DFT (LDA) gives AlBi₃O₆ (space group R3) a volume per atom of 13.9 Å³ per atom.
DFT (LDA) gives TiNbSi2 (space group Pmmm) (-1.5% uniaxial strain along [010]) a frequency of the lowest Γ-point optical mode (negative values denote imaginary frequencies) of -70.48 cm-1.
DFT-PBEsol gives CCrNTi (space group Pm) a volume per atom of 9.0 Å³ per atom.
DFT-PBEsol gives Al₄O₅ (space group Cmcm) (at 5 GPa) a d_max from Al to its first coordination shell of 1.939 angstrom and a relative volume variation of -3.679 %.
DFT-PBEsol gives ordered Si₀.₅Ge₀.₅ (space group P6₃/mmc) a density of states N(E) averaged over approximately EF ± 0.2 eV of 0.373 states/eV per atom.
DFT (r2SCAN) gives MgHg2Te3 (space group I-4m2) (-0.8% uniaxial strain along [110]) a theoretical lowest direct band-gap energy E_dir of 0.459 eV.
DFT-PBE predicts that Bi₂Pt₃Se₂ (space group I2₁3) (-2% uniaxial deformation along [110]) has a volume per atom of 23.3 Å³ per atom.
DFT-PBE predicts that hexagonal Co₂Ge has an a-axis lattice constant of 3.995 angstrom, a lattice parameter c of 5.000 angstrom, a density of 9.152 g/cc and an average nearest-neighbour interatomic distance of 2.371 angstrom. In experiments on it, a = 3.917, c = 5.045 Å (NiAs type) and the density is 8.91 g/cm³ (hexagonal, theoretical).
DFT (r2SCAN) predicts that ordered Zr₀.₅Ti₀.₅S₂ (space group R3̄m) has a ΔEf of -1.29 eV/atom.
PET-OMAD-S+D3(BJ) (machine-learned potential) gives In2TeSe (space group R3m) (-4.5% biaxial strain in the (0001) plane) a strain-induced change in total energy of 29.24 meV per atom and a ⟨σ∥⟩ (tension positive) of -3.735 GPa.
RPBE gives ordered CuS₀.₈₇₅Se₀.₁₂₅ (space group P3m1) (remark: doubtful: it includes the strain energy of another functional's geometry) a ΔEf of -0.04 eV/atom.
DFT-PBEsol gives Ni2MgGe (space group Fm-3m) (on the lattice of Ni2MgSn) (remark: doubtful) a C44 of -45.71 GPa.
rigid-ion Morse (force field) predicts that alpha-AlLiO₂ (-1% (0001) biaxial strain) has a volume per atom of 7.8 Å³ per atom. When unstrained AlLiO2 (P41212) is measured, the volume is 10.43 Å³/atom (345 K, diffraction).
DFT (r2SCAN) gives Ba₂O₆TaY (space group Fm3̄m) a polycrystalline Poisson's ratio ν (Hill average) of 0.257, a speed of sound (longitudinal, polycrystalline) of 6.181 km s⁻¹, a vt (polycrystal) of 3.534 km s⁻¹ and a Debye temperature from elastic constants of 472.4 K.
rev-vdW-DF2 predicts that BrMn₂Sb (space group R3m) has a volume per atom of 22.4 Å³ per atom.
HSE06@PBE predicts that ordered LiTa₀.₅Nb₀.₅O₃ (space group Amm2) (+1.5% (100) biaxial strain) has a theoretical lowest direct band-gap energy E_dir of 5.440 eV.
DFT-PBE predicts that MgO₃Si (space group C2/m) (+2.25% uniaxial deformation along [010]) (remark: doubtful) has a harmonic mean of the directional hole effective masses of 2.612 m_0.
DFT (LDA) predicts that ordered Hf₀.₅Zr₀.₅Ge (space group P4/mmm) has a ΔEf of -0.76 eV/atom.
DFT-PBE predicts that BaCd2P2 (space group P-3m1) has a K0 of 51 GPa.
DFT (r2SCAN) predicts that VNbCSi (space group R3m) has a density of 5.935 g/cc, an average nearest-neighbour interatomic distance of 2.218 angstrom, an a-axis lattice constant of 3.030 angstrom, a lattice parameter c of 19.42 angstrom and a mean distance between the vanadium site and the 3 closest atoms of 2.018 angstrom.
DFT-PBEsol gives Cl₃Cs₂GeI₃ (space group R3m) (-0.75% uniaxial deformation along [0001]) a strain-induced change in total energy of 0.236 meV per atom and a uniaxial stress σ (positive in tension) of -0.129 GPa.
PBE+U gives CaVMn2O7 (space group Pmmn) a volume per atom of 13.3 Å³ per atom.
DFT-PBE gives LaSm (space group R3̄m) a ΔEf of 0.02 eV/atom.
PET-OMat-S (machine-learned potential) predicts that Ge₅Si₂Sn₅ (space group Cm) has a VRH shear modulus G of 30.39 GPa and a Young's modulus (Voigt–Reuss–Hill average) of 75.27 GPa.